monoclinic Ba9Cu2Zn4O14 in C2/m by HSE06 hybrid DFT -> V/N 18 A^3/atom
γ-trititanium pentaoxide by r2SCAN+U -> V/N 11 A^3/atom [measured: volume 10.68 Å³/atom (300 K, diffraction)]
monoclinic Nb2Se2S in P2_1/m by r2SCAN meta-GGA -> V/N 20 A^3/atom
K3BrCl2 in P-3m1 by r2SCAN meta-GGA -> V/N 33 A^3/atom
triclinic Fe3Al3Sn2 in P-1 by r2SCAN meta-GGA -> V/N 16 A^3/atom
LiPbF5 in C2/c by r2SCAN meta-GGA -> V/N 15 A^3/atom
tetragonal cobalt distannide (CoSn2) in I4/mcm by r2SCAN meta-GGA -> V/N 18 A^3/atom [measured: volume 18.42 Å³/atom (diffraction)]
TiP in I41md, no spin by r2SCAN meta-GGA -> V/N 16 A^3/atom